First-principles data

Task: estimate the DFT (r2SCAN) result for Ga2Al3N5 (Imm2) (P = 15 GPa).
Answer: computed smallest direct gap 4.005 eV
In the lab, Ga2Al3N5 (alloy, P63mc) shows a band gap of 5.0 eV (film, 10 K, band-edge photoluminescence peak).

Task: estimate the B3PW91 result for Be3HgTe4 (P-43m) (+1.5% biaxial strain in the (110) plane).
Answer: computed smallest direct gap 2.059 eV

Q: What does DD-RSH-CAM give for Al2BP3 (I-4m2)?
A: The computed smallest direct gap is 1.901 eV.

Q: What does optB86b-vdW give for Fr2AgBiBr2Cl4 (I4/mmm)?
A: The computed smallest direct gap is 2.589 eV.

Task: estimate the SCAN0 result for MgBeGe2As4 (I-4) (keeping the MgBeSi2As4 lattice).
Answer: computed smallest direct gap 2.414 eV

Q: What does DFT (r2SCAN) give for zinc-blende AlAs (F-43m) (-1% biaxial strain in the (111) plane)?
A: The computed smallest direct gap is 2.701 eV.
Experiment gives unstrained AlAs (zincblende, F-43m) a smallest direct gap of 3.14 eV (300 K, transmission).

Q: What does M06-SX give for CuAl3P2Se2 (P-4m2) (+2% equibiaxial strain in (001), other strain components zero)?
A: The computed smallest direct gap is 2.155 eV.

Q: What does TASK give for InGaZnO4 (IGZO) (R3m)?
A: The computed smallest direct gap is 2.658 eV.
Experiment gives InGaZnO4 (R-3m) a band gap of 3.27 eV (powder, optical gap).

Q: What does M06-SX give for Cd3Zn3S2Se4 (P3m1)?
A: The computed smallest direct gap is 1.883 eV.

Task: estimate the DD-r2SCANH result for TaNO (C2/m) (-2.4% biaxial strain in the (100) plane).
Answer: computed smallest direct gap 3.821 eV
In experiments on unstrained TaNO (C2/m), the smallest direct gap is 2.59 eV (powder, optical).

Task: estimate the r2SCANh result for CaCu2SiTe4 (I-42m).
Answer: computed smallest direct gap 2.257 eV

Task: estimate the DD-r2SCANH result for Sr2TaNO3 (Cmcm).
Answer: computed smallest direct gap 2.630 eV